Computed values

1. Ni3TeP3Cl3 [R3, No. 146], freestanding sheet, 1L: DFT-LDA (remark: doubtful) work function 4.4 eV
2. Nb [Im-3m], (110) surface, 4.7 Å film: GGA-PBEsol work function 4.5 eV; vs observed: work function 4.63 eV ((110) face)
3. AlCu [P4/mmm, No. 123], (110) face, 4.0 Å thick film: DFT-LDA work function 4.5 eV
4. YScN2, slab model of the (100) surface, slab thickness ca. 8 Å, Miller indices {110} referred to the underlying cubic lattice: GGA-PBE work function 2.8 eV
5. Si2CGe [R3m, No. 160], (11-20) face, 8.8 Å thick film: GGA-PBEsol work function 4.7 eV
6. HfZrNbN3 [I4mm, No. 107], (110) face, 8.9 Å thick film: r2SCAN meta-GGA work function 2.3 eV
7. HfSi, slab model of the (100) surface, approx. thickness 10 Å, Ti instead of the outermost Hf: r2SCAN meta-GGA work function 3.1 eV
8. rock-salt ScN, (001) face, 15.8 Å thick film: GGA-PBE work function 3.6 eV